Computed values

Y₂Rh₃Sn₅ [Cmc2₁, No. 36] / r2SCAN+rVV10 / smallest principal plasma frequency: 1.44 eV / largest principal plasma frequency: 4.85 eV / a-axis plasma energy ħω_p: 4.85 eV / plasma frequency along the b axis: 1.44 eV / Drude plasma frequency for E ∥ c: 2.30 eV / √⟨v_F²⟩: 4.51 10⁵ m/s
Zr4CN3 [R-3m] / r2SCAN+rVV10 / heat of formation: -1.80 eV atom⁻¹
YCuSn2 [Cmcm] / r2SCAN / volume: 22.8 Å3/atom
Hf3SnO8 [P-1] / r2SCAN / density ρ: 9.31 g/cm3 / energy above the convex hull of competing phases: 41 meV per atom / cohesive energy Ec: 7.03 eV atom⁻¹
Ba₃Fe₂O₆ [P2₁/c, No. 14] / r2SCAN / bulk modulus B: 58 GPa
LuYO3 [P63cm] / r2SCAN / density ρ: 7.18 g/cm3 / energy above the convex hull of competing phases: 64 meV per atom / cohesive energy Ec: 7.20 eV atom⁻¹
FeCo₈ [I4/mmm, No. 139], Pt as a dilute alloying solute / r2SCAN / solution energy of Pt relative to its pure element: -0.49 eV / E_sol(Pt) at the solubility limit: -0.02 eV / Pt impurity relaxation volume Ω_rel: 4.7 Å³
Zn₂V₄O₉ [P1̄, No. 2] / r2SCAN+U+rVV10 / heat of formation: -2.26 eV atom⁻¹
La₄Bi₃Te (100) [I4/mmm, No. 139] / r2SCAN+rVV10 / specific surface energy: 0.63 J/m2
LiFeTiO4 [Imma] / r2SCAN+U / site magnetic moment (max.): 3.98 μ_B / saturation magnetic polarisation Js: 0.00 T / energetic preference for ferromagnetism over the lowest-lying alternative ordering: -15 meV per magnetic atom; vs experimental value: LiFeTiO4 (spinel, Fd-3m): saturation moment per atom = 0.02 μB (quenched from 1000 °C)
Bi₂CoO₃(SO₄) [Pbcm, No. 57] / r2SCAN+U+rVV10 / volume: 13.6 Å3/atom; vs experimental value: volume = 13.82 Å³/atom (diffraction)
Ba2Sn [Pnma] / r2SCAN / heat of formation: -0.77 eV atom⁻¹
Fe₃Co (100) [P4/mmm, No. 123] / RPBE / energy of oxygen adsorption with the revised Perdew–Burke–Ernzerhof (RPBE) functional: -0.65 eV / energy of carbon adsorption with the revised Perdew–Burke–Ernzerhof (RPBE) functional: 1.46 eV / difference in energy of adsorption (C minus O) at the GGA-RPBE level: 2.11 eV
Ca₂GeN₂ [P4₂/mbc, No. 135] / r2SCAN / modulus of elasticity in shear: 60 GPa / Young's modulus: 146 GPa
Li3Ba2TaN4 [C2/c], neutral N vacancy / r2SCANh / change in total supercell magnetisation on introducing a vacancy: 1 μ_B
Hf₅C₄O [C2/m, No. 12] / r2SCAN / net spin moment: 0.00 μB/atom